First-principles data

When SnGe2 (#164) is calculated with HSE06 hybrid DFT, the V/N is 26.9 Å3/atom.
We ran DFT (PBEsol) on Cd3In2GaP3Se3 (#8) (at 2 gigapascals) and found that its V/N is 24.8 Å3/atom.
We ran SG4 on Zn2SSe (#156) and found that its V/N is 20.8 Å3/atom.
When InHSe (#2) is calculated with HSE06+D3(BJ), the V/N is 23.2 Å3/atom.
When HgZn3Se2Te2 (#6) is calculated with DFT (PBEsol), the V/N is 26.6 Å3/atom.
We ran SevenNet-0+D3(BJ) (machine-learned potential) on bismuth selenide chloride (#11) and found that its V/N is 29.0 Å3/atom.
When beta-trilithium nitride is calculated with PBEsol+D3(BJ), the V/N is 8.1 Å3/atom. As measured, Li3N (P6/mmm) has a volume of 11.36 Å³/atom (diffraction).
We ran DFT (PBEsol) on In2Ga3NAs4 (R3m) (+3% biaxial strain in the (0001) plane) and found that its V/N is 23.1 Å3/atom.
We ran HSE06 hybrid DFT on AuSnAs (#5) and found that its V/N is 25.3 Å3/atom.
We ran r2SCAN meta-GGA on CdZn2In2O6 (#160) and found that its V/N is 13.4 Å3/atom.
We ran HSE06 hybrid DFT on Sc4InN5 (#71) and found that its V/N is 11.5 Å3/atom.
We ran DFT (PBEsol) on Sr2IrCd (#8) ((001) biaxial strain, ε = +0.75%) and found that its V/N is 34.4 Å3/atom.
When NbVAu2Al2 (#12) is calculated with MACE-MPA-0 (machine-learned potential), the V/N is 16.1 Å3/atom.
We ran r2SCAN meta-GGA on Si2Sn (#129) and found that its V/N is 24.1 Å3/atom.
We ran DFT-LDA on B19 MoPt and found that its V/N is 14.6 Å3/atom.
When Al2B3N4Sb (#44) is calculated with PET-OMAD-S (machine-learned potential), the V/N is 10.5 Å3/atom.